cinnabar-type cadmium telluride (+0.5% uniaxial strain parallel to [1-100]) was studied in r2SCAN, where its calculated minimum direct energy gap equals 0.689 eV. In experiments on unstrained CdTe (F-43m), the band gap is 1.44 eV. Within PET-MAD-S 1.6 (machine-learned potential), Ba4H4AtCl3 [No. 107] is found to have a modulus of rigidity (Hill average) of 10.13 GPa, a Hill-averaged Young's modulus of 25.20 GPa, a maximum phonon frequency at Γ (simulation cell) of 967.5 cm-1, a mixing enthalpy with respect to P4/nmm BaHAt and P4/nmm BaHCl of 45.87 meV per atom, a νH of 0.244 and a longitudinal sound velocity vl (polycrystalline) of 2.554 km/s. Within MS1, V2MoCr [No. 216] ((001)-plane biaxial strain: +3%, cell clamped out of plane) is found to have a calculated energy band gap of 0.00 eV. Within LDA, ZrRhPdAu [No. 47] (remark: doubtful: it includes the strain energy of another functional's geometry) is found to have a formation energy from the elements of -0.76 eV per atom. MgCd2HgS4 [No. 6] (uniaxially strained by +2.4% along [001], zero transverse strain) was studied in r2SCAN, where its strain energy Es equals 3.651 meV per atom and its uniaxial stress (tension positive) equals 1.944 GPa. Within HSE06, HfSiC2 [No. 26] ((001)-plane biaxial strain: -2.4%) is found to have a maximum first-shell bond length around carbon of 2.091 Å and a strain along the (001) plane normal of 3.208 %. Zr6Cr3Ir2Pd [No. 65] was studied in HSE06, where its formation energy from the elements equals -0.33 eV per atom. Se4O9 [No. 148] was studied in rVV10 (remark: without LO-TO splitting), where its ω_max(Γ) equals 733 cm-1. Within TASK, InGaZnO4 [R3m] (at 4 GPa) is found to have a calculated energy band gap of 2.74 eV. In the lab, InGaZnO4 (R-3m) at ambient pressure shows a band gap of 3.5 eV (single crystal). Sc2InGaN4 [R3m] (+0.8% uniaxial strain along [0001]) was studied in HSE06, where its calculated energy band gap equals 2.09 eV. Within HISS, MgTl2Se4 [P-42m] (on the lattice of MgIn2Se4) is found to have a calculated minimum direct energy gap of 1.379 eV. Within MACE-MPA-0 (machine-learned potential), Sc4Zr2In2ON [No. 139] is found to have a S-wave velocity of the polycrystalline material of 3.453 km/s and a Debye temperature from elastic constants of 433.7 K. Rb2TeBr5Cl [No. 79] was studied in r2SCAN+D3(BJ)-ATM, where its average electronic part of the relative permittivity equals 3.641, its mean long-wavelength refractive index equals 1.908 and its birefringence Δn (ne − no) equals -0.064. Mg5HgS2Se2Te2 [No. 1] was studied in vdW-DF3-opt1, where its formation energy from the elements equals -1.03 eV per atom. o-hafnium oxide [No. 29] (+0.5% uniaxial strain parallel to [100]) was studied in optPBE-vdW, where its volume equals 11.3 A^3/atom. In experiments on unstrained HfO2 (P21/c), the volume is 11.53 Å³/atom (diffraction). Within LDA, A15 Ta3Au is found to have a density of states N(E) averaged over approximately EF ± 0.2 eV of 1.449 states/eV per atom. Within mBEEF, Zr3TiSe2Te6 [No. 10] ((001)-plane biaxial strain: -1%) is found to have a density of states N(E) averaged over approximately EF ± 0.4 eV of 0.293 states/eV per atom. Within HSE06, Pt3CuAl2 [No. 156] is found to have a calculated energy band gap of 0.00 eV. Within rVV10, GeSc2Te4 [No. 166] ((0001)-plane biaxial strain: +1.5%, cell clamped out of plane) (remark: without LO-TO splitting) is found to have an ω_max(Γ) of 223 cm-1. Within HSE03, TiMo5 [No. 65] (in the unit cell of VMo5) is found to have a min. optical phonon freq. at Γ (imag. as negative) of 205.8 cm-1. wolframite-type scandium niobate [No. 13] (-2% uniaxial strain parallel to [001]) was studied in HISS, where its calculated minimum direct energy gap equals 6.214 eV, its strain energy Es equals 3.469 meV per atom and its uniaxial stress (tension positive) equals -4.803 GPa. In the lab, unstrained ScNbO4 (monoclinic wolframite-type, P2/c) shows a band gap of 4.8 eV (powder, UV-vis diffuse reflectance). SiSeS [No. 24] was studied in r2SCAN, where its maximum phonon frequency at Γ (simulation cell) equals 531.1 cm-1 and its mixing enthalpy with respect to I-42d SiS2 and I-42d SiSe2 equals 7.216 meV per atom. Within CAM-B3LYP, CdSiPBi [No. 24] (+2.4% uniaxial strain parallel to [010]) is found to have a volume of 27.0 A^3/atom. Within rev-vdW-DF2+U, spinel MgV2O4 [Fd-3m] (+1.6% uniaxial strain along [001]) (remark: not the ground state) is found to have a density of states N(E) averaged over approximately EF ± 0.4 eV of 0.455 states/eV per atom, a spin polarization P close to the Fermi level of 100 % and a largest atomic spin magnetic moment of 1.896 μB. As measured, MgV2O4 (Fd-3m) has an ordered moment of 0.47 μB (for V, the component along c, at a low temperature, by neutron diffraction, on a single crystal).